crystal; space group; case; method; result; lab value
NbSSe; P-6m2, #187; uniaxial strain ∥ [0001]: -1.5%; PBE+D3(BJ); "energy relative to the unstrained cell 1.163 meV/atom; uniaxial stress, positive in tension -1.159 GPa"; -
CdZnSSe; P3m1, #156; using the HgZnSSe cell parameters; GGA-PBEsol; lowest optical phonon at the zone centre (negative if imaginary) 45.97 cm⁻¹; -
CuZnS₂ (copper zinc sulfide); P-4m2, #115; under biaxial strain of +2% in the (110) plane; r²SCAN; "density of states within about 0.2 eV of the Fermi level 0.638 states/eV per atom; mean Fermi velocity 3.260 10⁵ m/s"; -
CoF2; P42/mnm; -; MACE-MPA-0 (machine-learned potential); volume 12.4 Å³ per atom; volume 11.69 Å³/atom (diffraction)